orthorhombic Al₅Sb₃Se₃ (space group #25) by revTPSS -> ΔE_f -0.40 eV atom⁻¹
hexagonal GOS(101̄1) surface (space group #164), 11.8 Å film by HSE06 -> electron affinity χ 1.43 eV
PtNiAl₂, thin (110)-oriented layer, about 8 Å thick, with Fe for the outermost Al by r2SCAN -> total magnetic moment per atom 0.98 μB/atom
monoclinic Ta₃Nb₈(001) surface (space group #12), 6.2 Å film by PBEsol -> electron work function 3.81 eV
PdPt5CoAl2 (space group Fmm2) by r2SCAN -> ΔE_f -0.64 eV atom⁻¹
tetragonal Cu₂Te₂O₅Cl₂ (space group #81) by PBEsol (remark: not the ground state) -> highest spin moment of any atom 0.581 Bohr magnetons; vs observed: ordered moment 0.67 μB (single crystal, for Cu, 1.5 K, single-crystal neutron diffraction)
rhombohedral Ta₂Nb₂TiC₅ (space group #160) by r2SCAN+rVV10+SOC -> density of states N(E) averaged over approximately E_F ± 0.4 eV 0.316 states/eV per atom
monoclinic TiSn₃S₂Se₆ (space group #8), two-dimensional (2D) nanosheet, 1 layer by HSE06+D3 -> electron affinity χ 5.65 eV
HfTiGe (space group I4/mmm) by MACE-MPA-0 (machine-learned potential) -> V/N 17.7 Å^3/atom
tetragonal IrCoGa₂(110) surface (space group #123), 4.2 Å film by HISS -> electron work function 4.90 eV
orthorhombic Nb₂Pd(100) surface (space group #69), 7.2 Å film by MACE-MPA-0 (machine-learned potential) -> surface energy per unit area 2.19 J/m2
monoclinic HfTi₂VSe₈ (space group #10) by rVV10 (remark: without LO-TO splitting) -> highest-frequency Γ mode without LO–TO splitting 269 1/cm